Computed values

Compound & Space group & System & Functional & Remark & Result & observed \\
\hline
Sr5SSe4 & I4/mmm & - & r²SCAN+SOC & - & theoretical direct band gap 2.600 eV & - \\
InAu2Sb & Pmmn & (100) surface, 4.3 Å film & DFT-LDA & - & work function φ 4.49 eV & - \\
(112̄0) MgCuS₂ surface & P3m1, trigonal & 5.7 Å film & r²SCAN & - & N(E) within ~0.2 eV of E_F 0.830 states/eV per atom & - \\
ZrCo₄P₂ & P4₂/mnm, tetragonal & - & PET-OMat-S (machine-learned potential) & - & mean atomic volume 12.0 A^3/atom & - \\
c-Zr3N4 & I-43d & Re substituting for Zr, 1 in 12 & r²SCAN & - & doped-site bond distance d_avg, averaged over the 8 nearest neighbours 2.307 Å; change in cell volume per atom 0.417 % & - \\
PtZn₂Al & P6₃/mmc, hexagonal & Pt_Zn⁰, 32-atom cell, from the pure elements & r²SCAN & doubtful & formation energy E_f -0.50 eV & - \\
4H-Ag & P63/mmc & (10-11) surface, 11.4 Å film & HSE & - & theoretical bandgap 0.00 eV & bulk Ag (phase not stated): band gap = 0 eV (a metal, no gap) \\
Ca₃Au₂Zn₉ & C2/m, monoclinic & v_Zn⁰ (9-fold site), 28-atom cell & r²SCAN & - & mean radial shift ⟨Δr⟩ of the defect's first neighbours (negative if inward) -0.038 Å; greatest distance moved by any host atom 0.284 Å & - \\
Sc₄InS₂ & Cmcm, orthorhombic & v_Sc⁰ (10-fold site), 28-atom cell & HSE & - & N(E) within ~0.4 eV of E_F 0.505 states/eV per atom & - \\
Cu2CdSiS4 & I-42m & - & HSE & - & unit-cell edge length a 5.474 Å; c-axis lattice parameter 10.38 Å; volumetric mass density 4.227 g/cm3; average nearest-neighbor distance 2.240 Å; shortest nearest-neighbor distance 2.141 Å & Cu2CdSiS4 (orthorhombic, Pmn21): density = 4.27 g/cm³ (X-ray density) \\
Sc₄CuC₂Sb & P6̄m2, hexagonal & As_Sb, 1 in 4 & HISS & - & N(E) within ~0.4 eV of E_F 0.416 states/eV per atom & - \\
(001) Nb₂V₂C₃ surface & C2/m, monoclinic & 10.0 Å film & HSE & - & N(E) within ~0.2 eV of E_F 0.364 states/eV per atom & - \\
RhNi & I41/amd & neutral Rh vacancy, 36-atom cell & GGA-PBEsol & - & N(E) within ~0.4 eV of E_F 1.696 states/eV per atom & - \\
Ti₂C & - & (100) film, about 10 Å thick, with Ta for the outermost Ti & HSE & - & N(E) within ~0.2 eV of E_F 0.405 states/eV per atom & - \\
(001) ZrCo₄Ge₆ surface & I4̄2m, tetragonal & 12.8 Å film & HISS & - & theoretical bandgap 0.00 eV & - \\
BaSr₃Zr₄O₁₂ & Pm, monoclinic & v_O⁰ (site 1 of 8), 40-atom cell & HSE & - & theoretical widest gap in the density of states around E_F 3.793 eV; theoretical energy gap between occupied and unoccupied states 1.325 eV & - \\
Sc₈C₃N & R3̄m, rhombohedral & v_Sc⁰ (next to 3 C), 24-atom cell & GGA-PBEsol & - & N(E) within ~0.4 eV of E_F 0.769 states/eV per atom & - \\
Rb₂Cu₂TiS₄ & P4₂/mcm, tetragonal & In_Ti, 1 in 4 & HSE & doubtful & theoretical widest gap in the density of states around E_F 2.607 eV; net spin magnetization integrated over the cell 1 Bohr magnetons & undoped Rb2Cu2TiS4 (P42/mcm): band gap = 2.19 eV (optical absorption) \\
Pb7S4Se3 & C2/m & P substituting for Se (site 2 of 2), 1 in 9 & PET-OMat-S (machine-learned potential) & - & substitution energy 1.50 eV & - \\
Ca₃PtZn₃ & P1̄, triclinic & Ag_Pt, 1 in 4 & vdW-DF2 & doubtful: it includes the strain energy of another functional's geometry & substitution energy 1.72 eV & - \\
Ni₆Ge₂Si & P6̄2m, hexagonal & - & r²SCAN & - & N(E) within ~0.2 eV of E_F 0.296 states/eV per atom & - \\
Pt5S4Se5Te & P3m1 & neutral Pt vacancy (site 4 of 5), 45-atom cell, from the pure elements & optB88-vdW & doubtful: it includes the strain energy of another functional's geometry & formation energy E_f 2.66 eV & - \\
PtAuMg2 & R-3m & - & r²SCAN & - & unit-cell edge length a 3.034 Å; c-axis lattice parameter 25.72 Å; volumetric mass density 10.71 g/cm3; average nearest-neighbor distance 2.733 Å; average distance from Mg to its 12 nearest neighbors 2.901 Å & - \\
alpha-FeSi₂ & - & Sc_Fe, 12.5% Sc & PBEsol+DMFT & - & long-time d-shell moment in the paramagnet (maximum over sites) 0.320 Bohr magnetons; maximum instantaneous local moment of a d shell 1.638 Bohr magnetons & - \\
ScCrAs₂ & R3̄m, rhombohedral & - & SevenNet-l3i5 (machine-learned potential) & - & lowest optical phonon frequency at Γ (imaginary shown as negative) 135.2 cm^-1 & - \\
ZnTe & - & Re_Zn, 1 in 16 & HSE & doubtful: it includes the strain energy of another functional's geometry & substitution energy 4.83 eV & - \\
CoCu₆Al & R3̄m, rhombohedral & - & GGA-PBEsol & - & E_f 0.02 eV atom⁻¹ & - \\
(100) Pd₄BiAs₃ surface & Imm2, orthorhombic & 9.7 Å film & rev-vdW-DF2 & - & N(E) within ~0.2 eV of E_F 0.377 states/eV per atom & - \\
PdSnTe₄ & P2/m, monoclinic & - & GGA-PBEsol & - & N(E) within ~0.4 eV of E_F 0.455 states/eV per atom & - \\
CrMnRh₆ & P4/mmm, tetragonal & - & GGA-PBEsol & - & N(E) within ~0.4 eV of E_F 0.978 states/eV per atom; spin polarisation in the vicinity of the Fermi level 31.02 %; highest spin magnetic moment among all atomic sites 2.914 Bohr magnetons & - \\
(001) MnGaGe surface & I4/mmm, tetragonal & 11.5 Å film & GGA-PBEsol & - & average nearest-neighbor distance 2.548 Å; z_max − z_min of the slab's atomic positions 9.591 Å; shortest nearest-neighbor distance 2.489 Å & - \\
BaFeCuGa5 & C2/m & - & r²SCAN & - & theoretical bandgap 0.00 eV & - \\